DFT results

[LDA] ZnSiN2 (space group R3m), at 10 GPa: calculated lowest direct bandgap = 1.205 eV
[OFR2] Ga4AsSb3 (space group Pmm2): calculated lowest direct bandgap = 0.189 eV; vs experiment: GaAs0.25Sb0.75 (alloy, F-43m): band gap 0.68 eV (polycrystal, 300 K, optical)
[LDA] CsKSe (space group R-3m): calculated lowest direct bandgap = 1.851 eV
[HSE06] In3GaP4 (space group P-4m2): calculated lowest direct bandgap = 1.527 eV; vs experiment: In0.75Ga0.25P (P63mc): band gap 1.6 eV (nanostructure, 10 K, photoluminescence assigned to band-to-band emission)